Simulation summary

Crystal	Space group	Case	Functional	Result	lab value
Ba2CuO2F2	I4/mmm	-	DFT (r2SCAN)	lattice constant a 3.909 Å; lattice constant c 14.64 Å; density 6.060 g/cm³; mean distance to the nearest neighbour 2.386 Å	-
MgSnN2	I-42d	-	DFT (r2SCAN)	lattice constant a 4.828 Å; lattice constant c 9.569 Å; density 5.094 g/cm³; mean distance to the nearest neighbour 2.080 Å; shortest distance from N to its first shell of neighbours 2.076 Å; longest distance from N to its first shell of neighbours 2.093 Å	-
TiAs2S6	R3	-1.5% biaxial strain in the (0001) plane	HSE06+D3	lattice constant a 6.096 Å; lattice constant c 19.92 Å; density 3.030 g/cm³; mean distance to the nearest neighbour 2.185 Å; shortest distance from As to its first shell of neighbours 2.154 Å; longest distance from As to its first shell of neighbours 2.345 Å	-
2H-CuAlO2	P6_3/mmc	-	DFT (r2SCAN)	lattice constant a 2.845 Å; lattice constant c 11.29 Å; density 5.140 g/cm³; mean distance to the nearest neighbour 1.872 Å; shortest distance from O to its first shell of neighbours 1.861 Å; longest distance from O to its first shell of neighbours 1.904 Å	a = 2.858, c = 11.293 Å (diffraction); CuAlO2 (delafossite, R-3m): density 5.06 g/cm³
ScInGa2N4	P3m1	under 4.5 GPa pressure	DFT (r2SCAN)	lattice constant a 3.327 Å; lattice constant c 10.77 Å; density 5.714 g/cm³; mean distance to the nearest neighbour 1.989 Å; shortest distance from Ga to its first shell of neighbours 1.924 Å; longest distance from Ga to its first shell of neighbours 2.006 Å	-
LiHg2TlS4	I-42m	-	DFT (r2SCAN)	lattice constant a 5.842 Å; lattice constant c 11.67 Å; density 6.178 g/cm³; mean distance to the nearest neighbour 2.484 Å; mean distance from S to its 4 nearest neighbours 2.529 Å	-
La3YO	Pm-3m	under 0.5 GPa pressure	DFT-PBEsol	lattice constant a 5.079 Å; density 6.611 g/cm³; mean distance to the nearest neighbour 2.750 Å	-
HfZr2TiO8	Pm	(001) in-plane biaxial strain of +3%	DFT (r2SCAN)	lattice constant a 6.548 Å; lattice constant b 4.078 Å; lattice constant c 9.043 Å; density 3.692 g/cm³; mean distance to the nearest neighbour 1.943 Å; shortest distance from O to its first shell of neighbours 1.806 Å	-
AcRhH6	R-3m	-	DFT (r2SCAN)	lattice constant a 4.805 Å; lattice constant c 12.14 Å; density 6.896 g/cm³; mean distance to the nearest neighbour 1.769 Å	-
Zr3N2	R-3m	under 3 GPa pressure	DFT (r2SCAN)	lattice constant a 3.248 Å; lattice constant c 23.55 Å; density 6.987 g/cm³; mean distance to the nearest neighbour 2.287 Å; shortest distance from Zr to its first shell of neighbours 2.282 Å; longest distance from Zr to its first shell of neighbours 2.296 Å	-
Sc2HfCu	P4/mmm	-	DFT (r2SCAN)	lattice constant a 3.165 Å; lattice constant c 8.022 Å; density 6.861 g/cm³; mean distance to the nearest neighbour 2.902 Å; shortest distance from Sc to its first shell of neighbours 2.815 Å; longest distance from Sc to its first shell of neighbours 3.415 Å	-
In5NAs3Sb	R3m	-	DFT (r2SCAN)	lattice constant a 4.222 Å; lattice constant c 52.42 Å; density 5.754 g/cm³; mean distance to the nearest neighbour 2.520 Å; shortest distance from As to its first shell of neighbours 2.604 Å; longest distance from As to its first shell of neighbours 2.670 Å	-
BaSrO4	Cmmm	(100) in-plane biaxial strain of +1%	DFT (r2SCAN)	lattice constant a 5.193 Å; lattice constant b 6.830 Å; lattice constant c 5.273 Å; density 5.130 g/cm³; mean distance to the nearest neighbour 1.882 Å; shortest distance from Sr to its first shell of neighbours 2.668 Å	-
HfCuSi2	P4/nmm	(001) in-plane biaxial strain of +2.4%	DFT (r2SCAN)	lattice constant a 3.751 Å; lattice constant c 8.765 Å; density 8.031 g/cm³; mean distance to the nearest neighbour 2.556 Å; shortest distance from Hf to its first shell of neighbours 2.773 Å; longest distance from Hf to its first shell of neighbours 2.974 Å	unstrained HfCuSi2 (AsCuSiZr type, P4/nmm): a = 3.732, c = 8.99 Å (X-ray diffraction)
Zr4CO	P2/m	-	DFT-PBEsol	lattice constant a 5.249 Å; lattice constant b 3.295 Å; lattice constant c 5.626 Å; density 6.709 g/cm³; mean distance to the nearest neighbour 2.268 Å; β of the conventional cell 91.70 °	-
TiF2Cl2	P2/c	under 4.5 GPa pressure	r2SCAN+D3(BJ)	lattice constant a 4.779 Å; lattice constant b 7.293 Å; lattice constant c 4.765 Å; density 3.147 g/cm³; mean distance to the nearest neighbour 1.986 Å; mean distance from the Ti site to its 2 nearest neighbours 1.873 Å	-